{"formula": "B1 indium nitride", "case": "-2.4% (110) biaxial strain", "xc": "PET-OMAD-S (machine-learned potential)", "remark": "without LO-TO splitting", "highest phonon wavenumber at q = 0 (without LO–TO splitting) [cm^-1]": 373, "lab value": "InN (F-43m): highest zone-centre phonon = 457 cm⁻¹ (film, Raman scattering)"}
{"formula": "Al3PBi2", "sg": "P3m1, No. 156", "xc": "r²SCAN", "remark": "without LO-TO splitting", "highest phonon wavenumber at q = 0 (without LO–TO splitting) [cm^-1]": 412}
{"formula": "pyrite-type silica", "sg": "Pa-3, No. 205", "case": "P = 3 GPa", "xc": "non-SCC DFTB (tight binding)", "remark": "without LO-TO splitting", "highest phonon wavenumber at q = 0 (without LO–TO splitting) [cm^-1]": 902, "lab value": "SiO2 (rutile (stishovite), P42/mnm) at ambient pressure: highest zone-centre phonon = 967 cm⁻¹ (Raman scattering)"}
{"formula": "MgCdTeS", "sg": "Pm, No. 6", "case": "shear strain of +3.6% between the [001] and [010] directions", "xc": "HSE", "remark": "without LO-TO splitting", "highest phonon wavenumber at q = 0 (without LO–TO splitting) [cm^-1]": 331}
{"formula": "SbS2", "sg": "C2/m", "xc": "SevenNet-0+D3(BJ) (machine-learned potential)", "remark": "without LO-TO splitting", "highest phonon wavenumber at q = 0 (without LO–TO splitting) [cm^-1]": 434}
{"formula": "Pd2CuSn4", "sg": "R-3m, No. 166", "case": "+1.6% biaxial strain in (10-10), no Poisson relaxation", "xc": "MACE-MPA-0 (machine-learned potential)", "remark": "without LO-TO splitting", "highest phonon wavenumber at q = 0 (without LO–TO splitting) [cm^-1]": 175}
{"formula": "NiAsS4", "sg": "C2/m, No. 12", "xc": "LDA", "remark": "without LO-TO splitting", "highest phonon wavenumber at q = 0 (without LO–TO splitting) [cm^-1]": 369}
{"formula": "Ca2LaS3", "sg": "P-3m1, No. 164", "xc": "PET-OMat-S (machine-learned potential)", "remark": "without LO-TO splitting", "highest phonon wavenumber at q = 0 (without LO–TO splitting) [cm^-1]": 290}
{"formula": "MgCd2BeSSe3", "sg": "Pm, No. 6", "xc": "HSE", "remark": "without LO-TO splitting", "highest phonon wavenumber at q = 0 (without LO–TO splitting) [cm^-1]": 445}
{"formula": "CsAlTe2", "sg": "C2, No. 5", "case": "lattice fixed to that of CsGaTe2", "xc": "GGA-PBEsol", "remark": "without LO-TO splitting", "highest phonon wavenumber at q = 0 (without LO–TO splitting) [cm^-1]": 361}
{"formula": "Sb3Te2", "sg": "R-3m, No. 166", "xc": "r²SCAN", "remark": "without LO-TO splitting", "highest phonon wavenumber at q = 0 (without LO–TO splitting) [cm^-1]": 174}
{"formula": "LaCuSe2", "sg": "R-3m, No. 166", "xc": "rev-vdW-DF2", "remark": "without LO-TO splitting", "highest phonon wavenumber at q = 0 (without LO–TO splitting) [cm^-1]": 299}
{"formula": "Mg2HgSTe2", "sg": "Imm2", "xc": "GGA-PBEsol", "remark": "without LO-TO splitting", "highest phonon wavenumber at q = 0 (without LO–TO splitting) [cm^-1]": 322}
{"formula": "ZnMg3", "sg": "P-6m2, No. 187", "xc": "HISS", "remark": "without LO-TO splitting", "highest phonon wavenumber at q = 0 (without LO–TO splitting) [cm^-1]": 249}
{"formula": "Ti2AlN MAX phase", "case": "ε = +2% along [1-100], all other strain components zero", "xc": "r²SCAN", "remark": "without LO-TO splitting", "highest phonon wavenumber at q = 0 (without LO–TO splitting) [cm^-1]": 595}
{"formula": "Ba2AgAs", "sg": "R-3m", "xc": "HSE", "remark": "without LO-TO splitting", "highest phonon wavenumber at q = 0 (without LO–TO splitting) [cm^-1]": 130}
{"formula": "HgCd3Se4", "sg": "P-43m, No. 215", "case": "lattice fixed to that of HgZn3Se4", "xc": "r²SCAN", "remark": "without LO-TO splitting", "highest phonon wavenumber at q = 0 (without LO–TO splitting) [cm^-1]": 249}
{"formula": "TlPbFCl2", "sg": "P21/m, No. 11", "xc": "r²SCAN+rVV10", "remark": "without LO-TO splitting", "highest phonon wavenumber at q = 0 (without LO–TO splitting) [cm^-1]": 380}
{"formula": "AlB4P4Sb", "sg": "I-4, No. 82", "xc": "PET-OMAD-S (machine-learned potential)", "remark": "without LO-TO splitting", "highest phonon wavenumber at q = 0 (without LO–TO splitting) [cm^-1]": 725}
{"formula": "WAl", "sg": "P4/mmm, No. 123", "case": "lattice fixed to that of TiAl", "xc": "EAM (force field)", "remark": "without LO-TO splitting", "highest phonon wavenumber at q = 0 (without LO–TO splitting) [cm^-1]": 274}
{"formula": "AgCu3Pt2", "sg": "P3m1, No. 156", "xc": "EAM (force field)", "remark": "without LO-TO splitting", "highest phonon wavenumber at q = 0 (without LO–TO splitting) [cm^-1]": 255}
{"formula": "germanium disulfide", "sg": "I-42d, No. 122", "case": "+1.5% (001) biaxial strain", "xc": "HSE", "remark": "without LO-TO splitting", "highest phonon wavenumber at q = 0 (without LO–TO splitting) [cm^-1]": 411}
{"formula": "Cu3Sn", "sg": "P63/mmc", "case": "-1.5% biaxial strain in the (11-20) plane", "xc": "GGA-PBEsol", "remark": "without LO-TO splitting", "highest phonon wavenumber at q = 0 (without LO–TO splitting) [cm^-1]": 241}
{"formula": "BaSrCa2Ge2", "sg": "Pmn21, No. 31", "case": "lattice fixed to that of BaSrCa2Sn2", "xc": "HSE", "remark": "without LO-TO splitting", "highest phonon wavenumber at q = 0 (without LO–TO splitting) [cm^-1]": 164}